PET-OMat-S (machine-learned potential) run on Li₄NCl (R3̄m), +1% biaxial strain in the (0001) plane finished: volume per atom = 12.9 Å^3/atom
DFT (PBEsol) run on NbPd (P4/nmm) finished: formation energy from the elements = -0.29 eV per atom
MACE-MPA-0 (machine-learned potential) run on 2H delafossite YCuO₂, +1% biaxial strain in the (0001) plane finished: E_strain = 1.822 meV atom⁻¹, ⟨σ∥⟩ (tension positive) = 1.837 GPa
optB88-vdW run on WO2 (Fm-3m) finished: volume per atom = 10.0 Å^3/atom; vs experiment: WO2 (P21/c): volume 11.09 Å³/atom (diffraction)